Computed values

We ran DFT-r2SCAN on Sc2ZrN3 [Immm, #71] and found that its K_0 is 231 GPa.

When SiP [P-3m1, #164] is calculated with r2SCAN+rVV10, the effective mass of conduction electrons within the a–b plane is 0.43 mₑ and the electron effective mass along c is 0.32 mₑ.

When Mg3PdCu2 [P4/mmm] is calculated with DFT-r2SCAN, the Mg–Cu nearest-neighbor distance is 2.71 Å and the Mg–Pd nearest-neighbor distance is 2.72 Å.

When Hf4Ga2CN [P-3m1] is calculated with DFT-r2SCAN, the per-atom electron population of the occupied C(2p) states is 3.3, the occupied C 2p band centre relative to E_F is -3.55 eV, the per-atom electron population of the occupied N(2p) states is 4.0 and the occupied N 2p band centre relative to E_F is -5.91 eV.

When Mo(S2O5)(SO4) [Cc] is calculated with r2SCAN+U, the cell volume per atom is 14.9 Å^3/atom.

When BaCu8P4 [I4/m, #87] is calculated with DFT-r2SCAN, the average partial charge on barium by Bader partitioning is 1.39 e, the average partial charge on copper by Bader partitioning is 0.23 e and the average partial charge on phosphorus by Bader partitioning is -0.81 e.

We ran r2SCAN+U on Ni3(SeO3)3·H2O [P-1] and found that its maximum local spin magnetic moment μ_spin within a sphere is 1.72 Bohr magnetons. As measured, it has an ordered moment of 2.3 μB (triclinic selenite hydrate, for Ni, 2 K, neutron powder diffraction).

We ran DFT-r2SCAN on NiCuAl [Cmcm, #63] and found that its Ni 3d partial density of states at the Fermi level per eV per Ni atom is 0.28, its Cu 3d partial density of states at the Fermi level per eV per Cu atom is 0.077 and its Al 3p partial density of states at the Fermi level per eV per Al atom is 0.23.

We ran r2SCAN+rVV10 on SO3 [P21/c] and found that its electron density-of-states effective mass is 0.80 mₑ, its 300 K effective density of conduction-band states N_C is 1.8e+19 per cm³, its energy separation to the next conduction band is 0.70 eV, its hole eff. mass is 4.9 mₑ, its effective hole mass for density of states calculations is 4.7 mₑ and its 300 K effective density of valence-band states N_V is 2.6e+20 per cm³.

We ran r2SCAN+U shifted to the HSE06 gap on Na4NiF6 [R-3c, #167] and found that its static refractive index n(0) is 1.39, its high-frequency dielectric constant is 1.94, its n(589 nm) is 1.40, its long-wavelength refractive-index anisotropy is 0.003, its birefringence at a wavelength of 589 nm is 0.003 and its Abbe number V_d is 81.

We ran r2SCAN+U on Sr4CrMoO8 [C2/m, #12] and found that its bandgap pressure coefficient α_P is -3.0 meV/GPa, its calculated change in band gap per unit volumetric strain is 0.42 eV, its slope of ln(magnetic moment) vs. ln(volume) is 0.26 and its bulk modulus −V(∂P/∂V) is 138 GPa.

When Sr2RhPdZn [Imm2, #44] is calculated with DFT-r2SCAN, the elastic modulus c11 is 107 GPa, the elastic modulus c12 is 33.5 GPa, the elastic modulus c13 is 56.1 GPa, the elastic modulus c22 is 95.5 GPa, the elastic modulus c23 is 32.8 GPa and the elastic modulus c33 is 93.1 GPa.

When CaCuAl6 [P4/mmm, #123] is calculated with DFT-r2SCAN, the reflectance (λ = 450 nm) is 66 %, the reflectance (λ = 550 nm) is 61 %, the reflectance (λ = 633 nm) is 55 % and the reflectance (λ = 650 nm) is 55 %.

When CaBeAsF [P4/nmm] is calculated with DFT-HSE06, the calculated min. direct gap is 1.81 eV, the bandgap calculated with spin–orbit coupling (SOC) is 1.71 eV and the calculated direct band gap with SOC is 1.71 eV.

We ran DFT-r2SCAN on Zr2Cu2In [Cmmm] and found that its first-neighbor distance r(Cu–Cu) is 2.46 Å, its Cu–In nearest-neighbor distance is 2.67 Å and its Zr–Cu nearest-neighbor distance is 2.77 Å.

When Cs2AgAlSb2 [Ibam, #72] is calculated with r2SCAN+rVV10, the formation energy is -0.46 eV per atom.